Simulation summary

crystal  symmetry  case  functional  result  measured
NaAgF4  I4/mcm, No. 140  -  GGA-PBEsol  mean atomic volume 13.5 Å3/atom  volume = 13.50 Å³/atom (diffraction)
Ir7Si  Fm-3m, No. 225  -  r²SCAN  crystallographic density Dx 20.38 g/cm^3; energy relative to competing phases 109 meV atom⁻¹; atomisation energy per atom 6.92 eV per atom; electronic DOS g(EF) 0.54 per eV per atom  -
RbNaPb2Se3  P-1  -  r²SCAN  magnetic moment 0.00 μB/atom  -
Ni3V2O8 (nickel orthovanadate)  R-3m, No. 166  element: Ni  PET-OMat, harmonic (on a structure that the potential relaxed and DFT didn't)  MLIP-predicted lowest ω_opt(Γ) (< 0 if imaginary) 144 cm⁻¹; highest Γ-point phonon frequency without LO-TO splitting (machine-learning potential) 821 cm⁻¹; phonon ω_min over cell-doubling q (ML potential, < 0 if imaginary) 87 cm⁻¹; imaginary soft-mode frequency from an ML potential (most negative value, 0 if none) 0 cm⁻¹; highest phonon wavenumber calculated with a machine-learning force field 890 cm⁻¹; average phonon frequency from a machine-learning interatomic potential 379 cm⁻¹  Ni3V2O8 (orthorhombic Kagome-staircase, Cmce): highest zone-centre phonon = 885 cm⁻¹ (powder, 300 K, FTIR transmission)
NpMn2Si2  Immm  -  r²SCAN  maximum atomic magnetic moment μ_max 3.63 Bohr magnetons; saturation magnetisation μ_0M_s 0.00 T; magnitude of the spin polarisation of the Fermi-level density of states 0.0 %; energy advantage of parallel spin alignment over the best alternative arrangement -137 meV per magnetic atom  -
Au2Sc3F15  P-1, No. 2  -  r²SCAN  mean atomic volume 18.4 Å3/atom  -
ZrTiSe4  P2/m  -  HSE06+D3  calculated Eg (direct) 0.37 eV; crystallographic density Dx 5.71 g/cm^3; energy relative to competing phases 20 meV atom⁻¹  -
Rb2AgCrCl6  P-3m1, No. 164  -  r2SCAN+U  mean atomic volume 28.2 Å3/atom  -